Calculated properties

* chalcopyrite ZnSiP2 [I-42d]: HSE06 calculated minimum direct band gap 2.00 eV [experimental value: smallest direct gap = 2.96 eV (300 K, electroreflectance)]
* Rb2In2(Te4O10)(TeO3)2 [P-1], r2SCAN-optimized structure: r2SCANh calculated minimum direct band gap 4.30 eV
* BaSm2CuO5 [Pnma]: RPBE (remark: 4f levels left out) calculated minimum direct band gap 0.89 eV
* xenotime YPO4 [I41/amd], r2SCAN-optimized structure: G0W0@HSE06 calculated minimum direct band gap 9.74 eV [experimental value: band gap = 8.1 eV]
* KSbSe2 [P-1], structure from r2SCAN with the rVV10 vdW correction: QSGW calculated minimum direct band gap 2.90 eV
* La2Zr2O7 pyrochlore: r2SCAN calculated minimum direct band gap 4.56 eV
* chalcopyrite CuAlTe2: rVV10 calculated minimum direct band gap 0.80 eV [experimental value: band gap = 2.18 eV (single crystal, 80 K, absorption edge from transmission and reflection)]
* 3R-ZrCl2: B3LYP (remark: it relaxed far from the starting structure) calculated minimum direct band gap 2.56 eV